First-principles data

DFT-r2SCAN predicts that orthorhombic AlAu2Ga4InLa2 (space group Pmm2) has a calculated energy band gap of 0.00 eV.
DFT-r2SCAN gives monoclinic As3Ga6P2Sb (space group Cm) (+3% strain applied along the [001] axis) a calculated energy band gap of 0.21 eV.
HSE06+D3 predicts that trigonal SSe7Sn3Ti (space group P3m1) has a calculated energy band gap of 0.77 eV.
r2SCAN-L predicts that orthorhombic Ga3InNPSb2 (space group Pmm2) has a calculated energy band gap of 0.00 eV.
MS2 gives hexagonal CrN4V2W (space group P-6m2) (+3% strain applied along the [0001] axis) a calculated energy band gap of 0.00 eV.
HSE06+D3(BJ) predicts that C4H10Se (space group P1) (on the lattice of C4H10S) has a calculated energy band gap of 4.40 eV.
RS-DDH predicts that monoclinic C31H19N3 (space group Cc) has a calculated energy band gap of 4.18 eV.
DFT-HSE06 predicts that rhombohedral AlFe4Si2V (space group R3m) (ordering with R3m symmetry, 25% of pairs unlike) has a calculated energy band gap of 0.00 eV.
r2SCAN+rVV10 gives triclinic C10H8Br2Cl2N2Pd (space group P-1) a calculated energy band gap of 2.56 eV.
HSEsol gives BaSrHf2O6 (space group P4/mmm) a calculated energy band gap of 5.11 eV.
Measurements on unstrained Sb2SnZn (I-42d) find a band gap of 0.4 eV. vdW-DF-C09 gives chalcopyrite-type Sb2SnZn (+3% axial strain along [100] at fixed cross-section) a calculated energy band gap of 0.00 eV.
LAK predicts that monoclinic HfS4W (space group C2/m) (same cell size and shape as HfTiS4) has a calculated energy band gap of 0.00 eV.
MS2 predicts that tetragonal BaFLaSe2 (space group P4/nmm) has a calculated energy band gap of 0.52 eV.
DFT-HSE06 gives rhombohedral Bi2InSe4 (space group R-3m) a calculated energy band gap of 0.00 eV.
As measured, unstrained CuGaS2 (chalcopyrite, I-42d) has a band gap of 2.43 eV (300 K). evGW@r2SCAN predicts that chalcopyrite CuGaS2 (+1.5% strain applied along the [100] axis) has a calculated energy band gap of 2.06 eV.
In the lab, Ga0.6In0.4P (alloy, F-43m) shows an optical gap of 1.85 eV (continuous film 3-3.5 nm thick on GaP(111), made by In ion implantation and annealing, optical absorption edge extrapolation). vdW-DF-cx gives monoclinic Ga3In2P5 (space group Cm) (-1.2% strain applied along the [010] axis) a calculated energy band gap of 1.16 eV.
DFT-HSE06 predicts that orthorhombic HgNTa3 (space group Cmcm) (same cell size and shape as Ta3ZnN) has a calculated energy band gap of 0.00 eV.
DFT-HSE06 predicts that In2PbCl2Br2 (space group C2/m) (+2.4% biaxial strain in the (001) plane, other dimensions held) has a calculated energy band gap of 2.45 eV.
DFT-r2SCAN predicts that trigonal Al5As4GaSb2 (space group P3m1) (shear strain of +3.6% between the [0001] and [1-100] directions) has a calculated energy band gap of 0.20 eV.
HSE06+D3 gives trigonal HfSe6Zr2 (space group P-31c) a calculated energy band gap of 1.05 eV.
DFT-HSE06 gives tetragonal In3P2Sb (space group I4/mmm) (at p = 3 GPa) a calculated energy band gap of 0.00 eV.
When unstrained AgGaO2 (α, R-3m) is measured, the band gap is 2.4 eV. LAK predicts that α-AgGaO2 (+1.6% axial strain along [0001] at fixed cross-section) has a calculated energy band gap of 1.07 eV.
DFT-HSE06 predicts that orthorhombic Cs2RbS2Se2Ta (space group Fmm2) has a calculated energy band gap of 3.35 eV.
r2SCAN+SOC gives Rh2Pt4In7Sn (space group Pm) (-1.6% uniaxial strain along [100]) a calculated energy band gap of 0.00 eV.
DFT-HSE06 gives hexagonal AsKRb2 (space group P63/mmc) (-0.5% isotropic strain within the (0001) plane) a calculated energy band gap of 0.49 eV.
As measured, unstrained AlCuS2 (chalcopyrite, I-42d) has a band gap of 3.5 eV. PBE0-1/3 gives tetragonal AlCuS2 (space group P42/m) (same cell size and shape as CuAlSe2) a calculated energy band gap of 5.77 eV.
rSCAN predicts that FeSi-type CrGe (-2% isotropic strain within the (001) plane) has a calculated energy band gap of 0.00 eV.
Experiment gives CSi (P63mc) a band gap of 3.0 eV (6H, indirect). DFT-PBEsol gives 6H-CSi a calculated energy band gap of 1.91 eV.
DD-RSH-CAM gives CaSnCl4 (space group C2/m) (on the lattice of CaSnBr4) a calculated energy band gap of 5.22 eV.
DFT-HSE06 predicts that cubic AgCr4Se8Zn (space group F-43m) has a calculated energy band gap of 0.00 eV.
PBEsol+SOC gives tetragonal Ag3Al3Co2 (space group P4/mmm) (at p = 10 GPa) a calculated energy band gap of 0.00 eV.
DFT-HSE06 gives monoclinic MnO4Ti (space group P21/c) (-1% isotropic strain within the (001) plane) a calculated energy band gap of 2.15 eV.